{"formula": "Sc4Sn3Ge", "sg": "Pmm2", "case": "on the lattice of Sc4Ga3Ge", "xc": "r2SCAN", "density of states within about 0.2 eV of the Fermi energy [states/eV per atom]": 0.469}
{"formula": "Mo2NiPt", "sg": "Pmm2", "case": "at 6 GPa", "xc": "r2SCAN", "density of states within about 0.2 eV of the Fermi energy [states/eV per atom]": 0.749, "average Fermi velocity [10⁵ m/s]": 3.541}
{"formula": "NpS2", "sg": "P4/nmm, tetragonal", "xc": "LDA", "density of states within about 0.2 eV of the Fermi energy [states/eV per atom]": 1.960, "near-E_F spin polarization [%]": 83.75, "maximum atom-resolved spin moment [Bohr magnetons]": 3.186}
{"formula": "Zr3O", "sg": "R-3c, rhombohedral", "case": "+3% biaxial strain in the (11-20) plane, other dimensions held", "xc": "vdW-DF2", "density of states within about 0.2 eV of the Fermi energy [states/eV per atom]": 0.535, "E(ε) − E(0) [meV atom⁻¹]": 26.77, "mean in-plane normal stress in the tension-positive convention [GPa]": 7.051}
{"formula": "Al2MoNbTi", "sg": "P-1, triclinic", "case": "+2% uniaxial strain along [001]", "xc": "r2SCAN", "density of states within about 0.2 eV of the Fermi energy [states/eV per atom]": 0.730, "E(ε) − E(0) [meV atom⁻¹]": 2.810, "σ (uniaxial, tension positive) [GPa]": 2.712}
{"formula": "Al2PtNi5", "sg": "I4/mmm, tetragonal", "xc": "SCAN+rVV10", "density of states within about 0.2 eV of the Fermi energy [states/eV per atom]": 0.487, "near-E_F spin polarization [%]": -58.45, "maximum atom-resolved spin moment [Bohr magnetons]": 0.445}
{"formula": "TaMg3S4", "sg": "Cmmm, orthorhombic", "xc": "PBEsol", "density of states within about 0.2 eV of the Fermi energy [states/eV per atom]": 0.367}
{"formula": "Mo2VTiN4", "sg": "P3m1, trigonal", "case": "on the lattice of ZrVMo2N4", "xc": "optPBE-vdW", "density of states within about 0.2 eV of the Fermi energy [states/eV per atom]": 0.524}
{"formula": "W7Ta", "sg": "P4/mmm, tetragonal", "xc": "N12", "density of states within about 0.2 eV of the Fermi energy [states/eV per atom]": 0.358}
{"formula": "Sn6CuLa2", "sg": "Amm2, orthorhombic", "case": "+3% biaxial strain in the (001) plane", "xc": "OFR2", "density of states within about 0.2 eV of the Fermi energy [states/eV per atom]": 0.328}
{"formula": "cubic MoBaO3", "xc": "TM", "density of states within about 0.2 eV of the Fermi energy [states/eV per atom]": 0.392}
{"formula": "VSCl", "sg": "C2/m", "case": "-2.4% uniaxial strain along [010], other dimensions held", "xc": "LDA", "remark": "doubtful: the average over energy may be far from the value at the Fermi level itself, and can even change the other way", "density of states within about 0.2 eV of the Fermi energy [states/eV per atom]": 0.675}
{"formula": "RhRuP", "sg": "F-43m, cubic", "xc": "HSE06", "density of states within about 0.2 eV of the Fermi energy [states/eV per atom]": 0.637, "average Fermi velocity [10⁵ m/s]": 6.902}
{"formula": "GaCoSc2Ge", "sg": "C2/m, monoclinic", "xc": "PBEsol", "density of states within about 0.2 eV of the Fermi energy [states/eV per atom]": 0.679}
{"formula": "HfWSe4", "sg": "P2/m", "xc": "LAK", "density of states within about 0.2 eV of the Fermi energy [states/eV per atom]": 0.507}
{"formula": "Rh2YGeP", "sg": "I4mm, tetragonal", "xc": "HISS", "density of states within about 0.2 eV of the Fermi energy [states/eV per atom]": 0.289}
{"formula": "hcp Ni", "sg": "P63/mmc, hexagonal", "case": "+0.75% shear strain between [0001] and [1-100]", "xc": "rev-vdW-DF2", "density of states within about 0.2 eV of the Fermi energy [states/eV per atom]": 2.051, "average Fermi velocity [10⁵ m/s]": 2.069, "near-E_F spin polarization [%]": -83.29, "maximum atom-resolved spin moment [Bohr magnetons]": 0.618, "E(ε) − E(0) [meV atom⁻¹]": 0.114, "shear stress [GPa]": 0.439, "experiment": "unstrained Ni (Fm-3m): ordered moment = 0.62 μB (for Ni, neutron scattering)"}
{"formula": "AlCo3MoTa3", "sg": "P-6m2, hexagonal", "xc": "LAK", "density of states within about 0.2 eV of the Fermi energy [states/eV per atom]": 0.789}
{"formula": "Ba2CoZnN", "sg": "P4/mmm", "xc": "SCAN+rVV10", "density of states within about 0.2 eV of the Fermi energy [states/eV per atom]": 0.544}
{"formula": "VW3", "sg": "Immm", "case": "-1.6% biaxial strain in the (010) plane", "xc": "AM05", "density of states within about 0.2 eV of the Fermi energy [states/eV per atom]": 0.404, "average Fermi velocity [10⁵ m/s]": 7.086}
{"formula": "Pt2CoMo", "sg": "P4/mmm, tetragonal", "xc": "v2-sregTM", "density of states within about 0.2 eV of the Fermi energy [states/eV per atom]": 1.073, "average Fermi velocity [10⁵ m/s]": 3.011, "near-E_F spin polarization [%]": 25.54, "maximum atom-resolved spin moment [Bohr magnetons]": 1.304}
{"formula": "ZnNi2AgSc4", "sg": "R-3m, rhombohedral", "xc": "PBEsol", "density of states within about 0.2 eV of the Fermi energy [states/eV per atom]": 0.749, "arithmetic mean of the Voigt and Reuss shear moduli [GPa]": 36.38, "isotropic Young's modulus in the Voigt–Reuss–Hill (VRH) scheme [GPa]": 97.55, "elastic constant C11 [GPa]": 155.0, "elastic constant C12 [GPa]": 78.77, "elastic constant C13 [GPa]": 75.13}
{"formula": "Co3FeGe", "sg": "Cmcm, orthorhombic", "xc": "vdW-DF2", "density of states within about 0.2 eV of the Fermi energy [states/eV per atom]": 0.775, "near-E_F spin polarization [%]": -38.24, "maximum atom-resolved spin moment [Bohr magnetons]": 2.635}
{"formula": "In3Ga2As5", "sg": "P4/mmm", "xc": "SCAN+rVV10", "remark": "doubtful", "density of states within about 0.2 eV of the Fermi energy [states/eV per atom]": 0.347}
{"formula": "Al3Ir2RuSc3", "sg": "P-62m, hexagonal", "xc": "LAK", "remark": "doubtful", "density of states within about 0.2 eV of the Fermi energy [states/eV per atom]": 0.719}
{"formula": "AuCuIn2Bi4", "sg": "P3m1", "case": "+1% biaxial strain in the (0001) plane, other dimensions held", "xc": "LDA", "density of states within about 0.2 eV of the Fermi energy [states/eV per atom]": 0.506}
{"formula": "Ga3IrTi2", "sg": "R-3m, rhombohedral", "case": "on the lattice of Hf2IrGa3", "xc": "PBEsol", "density of states within about 0.2 eV of the Fermi energy [states/eV per atom]": 0.726}
{"formula": "Fe3Sn", "sg": "P63/mmc", "case": "spins parallel", "xc": "AM05", "density of states within about 0.2 eV of the Fermi energy [states/eV per atom]": 0.674, "near-E_F spin polarization [%]": -11.20, "maximum atom-resolved spin moment [Bohr magnetons]": 2.207, "experiment": "Fe3Sn (P63/mmc): ordered moment = 2.2 μB (for Fe, saturation magnetisation)"}
{"formula": "LiMgPdSn-type CoFeCrGe", "case": "+1.6% biaxial strain in the (001) plane, other dimensions held", "xc": "LDA", "density of states within about 0.2 eV of the Fermi energy [states/eV per atom]": 0.806, "average Fermi velocity [10⁵ m/s]": 1.313, "near-E_F spin polarization [%]": 97.53, "maximum atom-resolved spin moment [Bohr magnetons]": 1.618, "E_MAE (easy axis > 0) [meV atom⁻¹]": -0.011, "K_MCA (> 0 for an easy axis) [MJ/m³]": -0.152}
{"formula": "SnTe", "sg": "Pnma, orthorhombic", "case": "+5.4% shear strain between [010] and [001]", "xc": "rev-vdW-DF2", "density of states within about 0.2 eV of the Fermi energy [states/eV per atom]": 0.033, "E(ε) − E(0) [meV atom⁻¹]": 11.29, "shear stress [GPa]": 2.059}
{"formula": "GeC", "sg": "Imm2, orthorhombic", "xc": "r²SCAN+rVV10", "density of states within about 0.2 eV of the Fermi energy [states/eV per atom]": 0.203}
{"formula": "Pt3Zr2Ca", "sg": "P4/mmm, tetragonal", "xc": "PBEsol", "density of states within about 0.2 eV of the Fermi energy [states/eV per atom]": 0.730}